Simulation summary

Ru3Ni (#71), pressure: 3 GPa | PBEsol | longest distance from Ni to its first shell of neighbours 2.742 Å | change in volume -0.972 %
SnWSe4 (P2/m), at 4 GPa | rev-vdW-DF2 | calculated band gap 0.00 eV
CoFe (#166) | AM05 | density of states within about 0.2 eV of the Fermi level 1.154 states/eV per atom | mean Fermi velocity 2.866 10⁵ m/s | spin polarisation near the Fermi level -50.23 % | largest spin moment on one atom 2.409 μB [lab value: CoFe (Pm-3m): ordered moment 2.8 μB (for Fe, ordered alloy, approximate, neutron diffraction and magnetization)]
Hf3NbO8 (#221) | MACE-MPA-0 (machine-learned potential) | bulk modulus 264 GPa
ordered NiGe0.5Si0.5 (#25), +1.6% axial strain in the [001] direction | LDA | density of states within about 0.2 eV of the Fermi level 0.316 states/eV per atom | mean Fermi velocity 5.931 10⁵ m/s
ordered Sn0.25Ge0.25Si0.5O2 (#5), under biaxial strain of +2.4% in the (100) plane, other dimensions fixed | PBE | mean distance to the nearest neighbour 1.675 Å | shortest distance from Si to its first shell of neighbours 1.636 Å | longest distance from Si to its first shell of neighbours 1.642 Å
AuBi2 (#191) | PBE (remark: doubtful: the cell is unstable against strain in DFT) | elastic constant C11 62.95 GPa | elastic constant C12 84.21 GPa | elastic constant C13 26.66 GPa | elastic constant C33 126.6 GPa | elastic constant C44 -10.41 GPa
high tridymite (SiO2), +0.8% isotropic strain within the (10-10) plane | r2SCAN | mean electron effective mass 0.60 electron masses [lab value: SiO2 (amorphous): electron mass 0.5 m_e (film, tunnelling effective mass, thermally grown thin oxide, Fowler-Nordheim tunnelling)]
Sc12MnCoTe4 (P-62m), +0.75% biaxial strain in the (0001) plane | PBEsol | volume 21.1 Å³ per atom
cubic CsPbF3, -2% isotropic strain within the (001) plane | MACE-MPA-0 (machine-learned potential) (remark: without LO-TO splitting) | highest zone-center phonon frequency 197 cm⁻¹
CsGeI2Br (#47), +1% isotropic strain within the (001) plane | PBEsol | volume 38.0 Å³ per atom
NaLiMn2Te4 (Pm) | HSE06 | largest spin moment on one atom 4.429 μB
Ca3Zn2O5 (#166) | PBEsol | hole mass (harmonic mean over directions) 0.870 m_e
B33 HfPt | PBEsol | density of states within about 0.2 eV of the Fermi level 0.453 states/eV per atom | mean Fermi velocity 4.298 10⁵ m/s | Drude plasma energy (mean over directions) 4.002 eV | resistivity times mean free path, ρλ (mean over directions) 17.01 10⁻¹⁶ Ω m²
Nb4CN3 (Cmmm) | PBEsol | volume 10.9 Å³ per atom
YGaAl2N4 (#12), -1% axial strain in the [100] direction | r2SCAN | volume 10.2 Å³ per atom
PbMg2S2Se (P3m1) | PET-MAD-S 1.6 (machine-learned potential) | formation energy -1.17 eV per atom
RbInH4 (#119), keeping the RbGaH4 lattice | PBEsol (remark: doubtful) | mean distance to the nearest neighbour 1.940 Å | mean distance from the In site to its 4 nearest neighbours 1.760 Å
SiC (P63/mmc) | LDA | density of states within about 0.2 eV of the Fermi level 0.110 states/eV per atom
cubic BaSnO3 (#221) | PET-OMAD-S (machine-learned potential) | volume 14.0 Å³ per atom [lab value: volume 13.87 Å³/atom (diffraction)]
NiAsSe (P213), at 16 GPa | SevenNet-l3i5 (machine-learned potential) | volume 15.0 Å³ per atom [lab value: NiAsSe (P213) at ambient pressure: volume 16.66 Å³/atom (diffraction)]
S (#154), +1.5% isotropic strain within the (0001) plane | HSE06@PBE | calculated band gap 3.01 eV [lab value: unstrained S (native sulfur, Fddd): band gap 2.6 eV (approximate)]
ordered W0.5Mo0.5O3 (#103) | PBE (remark: doubtful) | mean electron effective mass 0.24 electron masses
TiTaAl4 (Amm2), +2% biaxial strain in the (010) plane | PET-OMAD-S (machine-learned potential) | volume 16.0 Å³ per atom